First-principles data

[DFT-r2SCAN] Hg7MgO8(10-11) slab (P3m1) (remark: perhaps lowered by a distortion): surface energy σ = 0.3 J m⁻²
[r2SCANh] barium pyrovanadate (P-1): computed Eg = 4.9 eV; vs experiment: band gap = 3.09 eV (powder, UV-visible absorption edge)